With rev-vdW-DF2, we obtain for a 2D sheet of SnGeS3 (P21/c) (layer count 2) a calculated E_g of 1.65 eV. As measured, bulk SnGeS3 (P21/c) has a band gap of 2.23 eV.
With HSE06 hybrid DFT, we obtain for the (001) surface plane of VTlCs2Se4 (I-42m) (11.5 Å thick film) a calculated E_g of 1.64 eV.